{"compound": "K2LiOsO6", "space_group": "Fmm2", "method": "DFT-r2SCAN", "largest atomic moment [μB]": 0.80, "magnetisation [T]": 0.00, "lead of parallel spins over the best other order [meV per magnetic atom]": -3}
{"compound": "K2NaCuCl6", "space_group": "Fm-3m, No. 225", "method": "r2SCAN+rVV10", "density [g/cm³]": 2.56, "energy above competing phases [meV/atom]": 47, "cohesive energy [eV/atom]": 3.08}
{"compound": "Rb2K4O3", "space_group": "C2/m", "method": "DFT-r2SCAN", "energy of formation [eV/atom]": -1.12}
{"compound": "NaTl2BiF6", "space_group": "C2/c, No. 15", "method": "DFT-HSE06", "computed least direct gap [eV]": 5.20}
{"compound": "Sn2B2O3Te2", "space_group": "P3, No. 143", "method": "DFT-HSE06", "computed least direct gap [eV]": 0.73}
{"compound": "spinel LiTi2O4", "method": "r2SCAN+U", "net moment [μB/atom]": 0.00}
{"compound": "Rb2LiAs7", "space_group": "R3", "method": "an optimally tuned hybrid (PBE-based)", "tuned share of exact exchange at short range [%]": 28.2, "spread of the Wannier function that it's tuned on [Å²]": 5.33}
{"compound": "CrMoCl6", "space_group": "R3", "method": "r2SCAN+U", "energy of formation [eV/atom]": -1.30}
{"compound": "Sr2NiTaO6", "space_group": "C2/c", "method": "r2SCAN+U", "remark": "the magnetic order is undecided", "net moment [μB/atom]": 0.00}
{"compound": "K3(CO3)F", "space_group": "R-3c, No. 167", "method": "DFT-HSE06", "computed least direct gap [eV]": 5.87}
{"compound": "Mo3Zn", "space_group": "Pm-3n, No. 223", "method": "DFT-r2SCAN", "volume [Å³/atom]": 15.0}
{"compound": "LiURuO6", "space_group": "P-31c, No. 163", "method": "DFT-r2SCAN", "volume [Å³/atom]": 11.4}
{"compound": "lithium lanthanum orthosilicate (LiLaSiO4)", "space_group": "Pna2_1, No. 33", "method": "DFT-r2SCAN", "net moment [μB/atom]": 0.00}
{"compound": "chromium(III) tantalate (CrTaO4)", "space_group": "Cmmm, No. 65", "method": "DFT-PBE", "energy of formation [eV/atom]": -2.44}
{"compound": "Be2GeSiN4", "space_group": "I-42m, No. 121", "method": "r2SCANh", "computed least direct gap [eV]": 4.58, "density [g/cm³]": 4.19, "energy above competing phases [meV/atom]": 6}
{"compound": "GdOs3BeB", "space_group": "P6_3/mmc, No. 194", "method": "DFT-r2SCAN", "bulk modulus [GPa]": 233}
{"compound": "silver hexafluorotantalate (AgTaF6)", "space_group": "Fm-3m, No. 225", "method": "DFT-PBE", "volume [Å³/atom]": 21.8, "experiment": "AgTaF6 (P42/mcm): volume 14.98 Å³/atom (diffraction)"}
{"compound": "Co7Mo9N16", "space_group": "P-3m1, No. 164", "system": "double counting: fixed, kelvin: 600", "method": "PBEsol+DMFT at 600 K with a fixed double counting", "magnetic ions' share of the states at the poorer edge of the gap by DMFT, taken as 0 if there is no gap or a wide band sets it [%]": 0.0, "mean lasting moment of the Co atoms by DMFT [μB]": 2.0}
{"compound": "EuNiAs", "space_group": "P6_3/mmc, No. 194", "method": "DFT-r2SCAN", "largest atomic moment [μB]": 6.70, "magnetisation [T]": 1.28, "size of the spin polarisation at Fermi level [%]": 79, "lead of parallel spins over the best other order [meV per magnetic atom]": 14}
{"compound": "KHI2", "space_group": "I4/mcm, No. 140", "method": "r2SCAN+rVV10", "net moment [μB/atom]": 0.00}
{"compound": "Ti6Si2B", "space_group": "P-62m, No. 189", "method": "DFT-PBE", "density [g/cm³]": 4.44, "energy above competing phases [meV/atom]": -16, "cohesive energy [eV/atom]": 5.89, "states at Fermi level [per eV per atom]": 0.59}
{"compound": "TlBa2SbTe4", "space_group": "C2/m", "method": "r2SCAN+rVV10", "energy of formation [eV/atom]": -1.08}
{"compound": "Ra2LaBiO6", "space_group": "R-3, No. 148", "method": "DFT-r2SCAN", "density [g/cm³]": 8.45, "cohesive energy [eV/atom]": 5.17}
{"compound": "dibismuth tritelluride (Bi2Te3)", "space_group": "P-3m1, No. 164", "method": "DFT-PBE", "density [g/cm³]": 7.01, "energy above competing phases [meV/atom]": 2, "cohesive energy [eV/atom]": 2.70, "experiment": "Bi2Te3 (R-3m): cohesive energy 2.34 eV per atom (heats of formation); Bi2Te3 (tetradymite structure, R-3m): density 7.86 g/cm³ (from X-ray cell)"}